Calculated properties

CsCdCl3 (space group P6_3/mmc) (with the lattice vectors of FrCdCl3) was studied in PBEsol, where its calculated bandgap energy equals 3.67 eV. As measured, CsCdCl3 (hexagonal perovskite, P63/mmc) has an optical gap of 5.13 eV (nanostructure, diffuse reflectance UV-vis). Zn2Hg2SeS3 (space group P1) (with the lattice vectors of Zn2Cd2SeS3) was studied in DD-r²SCANH, where its calculated bandgap energy equals 1.47 eV. Ag2CdGeS4 (space group I-4) (biaxially strained by +1.5% in the (001) plane) was studied in DD-RSH-CAM, where its calculated bandgap energy equals 2.45 eV. In experiments on unstrained Ag2CdGeS4 (Pna21), the band gap is 2.32 eV (UV/vis/NIR diffuse reflectance). Y3CuAl3Sn2 (space group P-62m) was studied in PBEsol, where its calculated bandgap energy equals 0.00 eV. Ba2NF (space group R-3m) (+2.4% biaxial strain parallel to (0001), zero out-of-plane strain) was studied in HSE06, where its calculated bandgap energy equals 1.91 eV. SrPdBi2O6 (space group R3) was studied in BEEF-vdW, where its calculated bandgap energy equals 0.90 eV. Zn2SeTe (space group Pmc2_1) was studied in SCAN0, where its calculated bandgap energy equals 3.12 eV. Measurements on ZnSe0.5Te0.5 (alloy, F-43m) find a band gap of 2.3 eV. Within rVV10, GeBi2Te4 (space group R-3m) is found to have a calculated bandgap energy of 0.50 eV. As measured, GeBi2Te4 (R-3m) has a band gap of 0.19 eV (trigonal). Y2H2SeS3 (space group Pm) (+1.5% uniaxial strain along [010], other dimensions held) was studied in LDA, where its calculated bandgap energy equals 1.84 eV. Within vdW-DF-cx, InAlCl6 (space group C2) (biaxially strained by +0.5% in the (001) plane) is found to have a calculated bandgap energy of 3.44 eV. Within HSE06+D3, F (space group Cmce) (at 3 GPa) is found to have a calculated bandgap energy of 6.35 eV. Within PBEsol, Sr2Pd (space group I4/mcm) is found to have a calculated bandgap energy of 0.00 eV.